In5NP3As(010) in Imm2, film 8.2 angstroms in thickness by r²SCAN+D3(BJ) → calculated smallest direct gap 0.590 eV
ordered Sc0.5Al0.5N in R-3m by WC → calculated smallest direct gap 2.503 eV
AlSc2N3(001) in I4/mmm, film 6.5 angstroms in thickness by RPBE → calculated smallest direct gap 0.800 eV
Cd2HgS2Se in P3m1 by hybrid DFT (HSE06) → calculated smallest direct gap 0.972 eV
wurtzite AlP in P63mc, (10-10) surface, 16.7 Å film by HSE06@PBE → calculated smallest direct gap 2.711 eV; vs experiment: bulk AlP (zincblende, F-43m): smallest direct gap = 3.62 eV (298 K)
Si in Ia-3, (110) surface, 7.0 Å film, hydrogen-capped by DFT (PBEsol) → calculated smallest direct gap 0.987 eV; vs experiment: bulk Si (Ia-3): band gap = 0.03 eV (far-infrared transmission)
Sn5MgO6 in Pmm2, two-dimensional structure, number of layers: 1 by HSE06@PBE → calculated smallest direct gap 3.697 eV
Tl2O in R-3m, two-dimensional structure, 2 layers thick by DFT (LDA) → calculated smallest direct gap 0.734 eV
Sn2Ge4Se3Te3 in Cm, (010) surface, 18.8 Å film by DFT (PBE) → calculated smallest direct gap 0.452 eV
ordered Cd0.5Zn0.5Se in R3m by HSE06@PBE → calculated smallest direct gap 1.595 eV; vs experiment: Cd0.5Zn0.5Se (alloy, F-43m): band gap = 2.1 eV (experimental value quoted from Adachi's 2009 compilation)
BiAgSCl2(100) in Cmcm, film 6.0 angstroms in thickness by PBE0@PBE → calculated smallest direct gap 3.690 eV
SnSi2CGe2 in P3m1, (11-20) surface, 3.8 Å film by hybrid DFT (HSE06) → calculated smallest direct gap 1.371 eV
BN in P-6m2, two-dimensional structure, 3 layers thick by DFT (LDA) → calculated smallest direct gap 4.386 eV; vs experiment: BN (hexagonal layered, P63/mmc): smallest direct gap = 6.36 eV (film, 300 K, photocurrent excitation spectroscopy)
H2CdO2 in P-3m1, two-dimensional structure, 4 layers thick by r²SCAN+D3(BJ) → calculated smallest direct gap 2.453 eV
AlBN2 in Pmc2_1 by TPSS → calculated smallest direct gap 4.599 eV
wurtzite H4NF(10-10), film 7.5 angstroms in thickness by r²SCAN+D3(BJ) → calculated smallest direct gap 6.495 eV
CaAl2Si2-type Cd2BaAs2(10-11), film 13.9 angstroms in thickness by HSE06@PBE → calculated smallest direct gap 0.919 eV; vs experiment: bulk Cd2BaAs2 (CaAl2Si2-type trigonal, P-3m1): band gap = 0.4 eV (ceramic, four-probe electrical resistivity versus temperature)
columbite TiO2(010), film 11.0 angstroms in thickness by hybrid DFT (HSE06) → calculated smallest direct gap 4.121 eV; vs experiment: bulk TiO2 (anatase, I41/amd): smallest direct gap = 3.5 eV
SnHfO4(010) in P2_1/m, film 3.5 angstroms in thickness by DFT (PBE) → calculated smallest direct gap 2.800 eV
Ge4H, two-dimensional structure, H → F in the outermost H layer by optB88-vdW (remark: doubtful: the gap is so narrow that the bands may be crossed or inverted) → calculated smallest direct gap 0.051 eV
GaP in R-3m by PBE0@PBE → calculated smallest direct gap 2.516 eV; vs experiment: GaP (F-43m): smallest direct gap = 2.78 eV (298 K, at zone centre)
ordered Sn0.5Ge0.5S0.5Se0.5(11-20) in R3m, film 8.0 angstroms in thickness by HSE06@PBE → calculated smallest direct gap 1.290 eV
AgPS3(110) in C2/m, film 5.7 angstroms in thickness by HSE06@PBE → calculated smallest direct gap 2.803 eV
Ga2SeS in P-3m1 by HSE06@PBE → calculated smallest direct gap 2.006 eV